When Hf2Si [I4/mcm] is calculated with r2SCAN+rVV10, the formation enthalpy is -0.81 eV atom⁻¹. Experiment gives it a formation enthalpy of -188.3 kJ/mol.
We ran r2SCAN+rVV10 on SrAu2GeSe4 [I222] and found that its formation enthalpy is -0.71 eV atom⁻¹.
When the (3 2 1) surface of A15 Nb3Os is calculated with r²SCAN, the electron work function is 3.81 eV.
When LiBa2Zn16 [R3m] is calculated with r2SCAN+rVV10, the formation enthalpy is -0.16 eV atom⁻¹.
We ran HSE on kesterite AgCuZnSnSe4 and found that its calculated minimum direct band gap is 0.78 eV and its calculated SOC-corrected band gap is 0.70 eV. Experiment gives AgCuZnSnSe4 (alloy, I-4) a band gap of 1.12 eV (film).
We ran r2SCAN+rVV10 on Nb5S8 [P312] and found that its average volume per atom is 18.5 Å^3/atom.
We ran r²SCAN on La3IrO7 [Cmcm] and found that its formation enthalpy is -2.86 eV atom⁻¹.
We ran r2SCAN+U on Ca16V15MoO48 [P-1] and found that its formation enthalpy is -2.93 eV atom⁻¹.
When Ag24RuSb7O32 [P1] is calculated with r²SCAN (remark: the magnetic order is undecided), the maximum local magnetic moment is 1.44 Bohr magnetons, the magnetisation μ0M is 0.04 T and the min(E_non-FM) − EFM is 0.0 meV per magnetic atom.
We ran r²SCAN on the (110) surface of Pd5Te [C2/m] and found that its electron work function is 4.85 eV.
We ran HSE on GeAsTe3 [R-3] and found that its calculated band-gap energy is 0.67 eV.
We ran GGA-PBEsol on PdAg6 [R-3m] and found that its D_calc is 10.90 g/cc, its energy relative to competing phases is 41 meV atom⁻¹ and its density of states at the Fermi level is 0.28 per eV per atom.
When a Cl interstitial defect in BiIn4Te3 [I4/mmm] is calculated with r2SCAN+rVV10 (remark: with the framework broken), the Eb of one added Cl atom is -0.24 eV.
When SrAl4O7 [C2/c] is calculated with r2SCAN+rVV10, the bulk modulus B0 is 116 GPa.
When the (2 1 0) surface of Lu3HgN [Pm-3m] is calculated with r²SCAN, the electron work function is 3.12 eV.
We ran HSEsol on BaW2O6(TeO3) [Pnma] and found that its formation enthalpy is -2.17 eV atom⁻¹.
When PtGe64 [R-3m] is calculated with HSE, the calculated band-gap energy is 0.46 eV.
When the (2 1 1) surface of Ba3Nb4O12 [Im-3m] is calculated with r²SCAN, the surface formation energy is 1.17 J/m^2.
We ran r²SCAN on BiAuO2 [P21/m] and found that its low-frequency dielectric constant is 26.8.
We ran r²SCAN on Ta4Cr3 [P6/mmm] and found that its total magnetic moment per atom is 0.03 μB per atom.
We ran r2SCAN+rVV10 on Ca2Au3Pb2 [R-3m] and found that its shear modulus μ is 24 GPa and its Young's modulus (Y) is 64 GPa.
We ran B3LYP on LuBiO4 [P4212] and found that its calculated band-gap energy is 2.37 eV.
When YSc2N3 [P-3m1] is calculated with HSE, the calculated minimum direct band gap is 1.77 eV.
We ran r²SCAN on Sr8Rh3RuO16 [I-4] and found that its average volume per atom is 13.7 Å^3/atom.
We ran r2SCAN, against HSE06's band edges on a Cu interstitial defect in thoreaulite (SnTa2O6) and found that its trap depth of the deepest defect level, relative to the nearest band edge is 0.48 eV.
When Sc3VO6 [Ia-3] is calculated with r2SCAN+rVV10, the shear modulus μ is 86 GPa and the Young's modulus (Y) is 224 GPa.
When Cs3ScF6 [P4/mnc] is calculated with r²SCAN, the formation enthalpy is -3.56 eV atom⁻¹.
We ran r2SCANh on K3In2Te4 [Pnnm] and found that its formation enthalpy is -0.94 eV atom⁻¹.
When WMnPt6 [P4/mmm] is calculated with r²SCAN, the shear modulus μ is 103 GPa and the Young's modulus (Y) is 272 GPa.
We ran HSE on Ra3Er2O5I2 [I4/mmm] (remark: 4f levels left out) and found that its calculated minimum direct band gap is 5.06 eV.
When ZnIn4P4S [R3m] is calculated with HSE06+D3, the average volume per atom is 23.8 Å^3/atom.
We ran r²SCAN on Ba2Sb2O7 [Cmcm] and found that its bulk modulus B0 is 110 GPa.